DFT results

[r2SCAN meta-GGA] InVO4 [Cmcm]: frequency of the highest optical mode at q = 0 neglecting LO–TO splitting = 943 1/cm, phonon frequency ω of the strongest Raman-active mode with 700 < ω < 1400 cm⁻¹ = 930 1/cm, Raman efficiency of the most intense line between 700 and 1400 cm⁻¹ = 254.0 10⁻⁹ per cm and steradian, integrated intensity of the strongest Raman peak between 700 and 1400 cm⁻¹ relative to the whole spectrum = 33 %, total Raman dS/dΩ (non-LO modes, 700–1400 cm⁻¹) = 340.7 10⁻⁹ per cm and steradian [measured: highest zone-centre phonon = 918 cm⁻¹ (Raman)]
[r2SCAN+U] V3TiO8 [P1]: formation energy = -2.7 eV atom⁻¹
[r2SCAN meta-GGA] IrZr3 [I-42m]: formation energy = -0.6 eV atom⁻¹
[r2SCAN meta-GGA] PtFe3 [P63/mmc]: volume per atom = 13 A^3/atom [measured: PtFe3 (Pm-3m): volume = 12.97 Å³/atom (diffraction)]
[r2SCAN meta-GGA] Ca3Pt7B2 [R-3m]: theoretical energy gap = 0.0 eV
[r2SCAN meta-GGA] In2Rh3Y [P-3m1]: modulus of rigidity = 61 GPa, Young modulus = 161 GPa
[RPBE against the same mixture relaxed again] Hf2CoN2 [I4/mmm], compare: mixture: ΔE_RPBE vs. competing-phase mixture = -21 meV atom⁻¹
[r2SCAN meta-GGA] SnZr2Tm [Cmcm]: product λ⟨ω²⟩ of EPC constant and mean square phonon frequency = 57.4 meV², ω_log (r2SCAN) = 15.2 meV
[r2SCAN+rVV10] ZrAg2Cs2Se4 [P42/mcm]: crystal density = 5.25 g cm⁻³, energy relative to competing phases = -11 meV atom⁻¹, cohesive energy per atom = 3.90 eV atom⁻¹
[Boltzmann equation in r2SCAN] ordered Mg0.2Zn0.8S [P3m1]: lattice thermal conductivity anisotropy ratio κ_max/κ_min at 300 K (BTE, r2SCAN) = 1.76, worst-direction phonon thermal conductivity kph at 300 K (Boltzmann transport, r2SCAN) = 13.04 W/(m K), mean ratio of phonon line width to phonon frequency at 300 K (DFT-BTE, r2SCAN) = 1.67 %, r2SCAN direction-averaged lattice thermal conductivity κL at 300 K = 19.6 W/(m K)
[r2SCAN meta-GGA] Sn4Ni4Ca3 [Immm]: formation energy = -0.4 eV atom⁻¹
[r2SCAN meta-GGA] NbNi4 [Imma]: crystal density = 9.24 g cm⁻³, energy relative to competing phases = 58 meV atom⁻¹, cohesive energy per atom = 5.15 eV atom⁻¹, Fermi-level density of states = 0.39 per eV per atom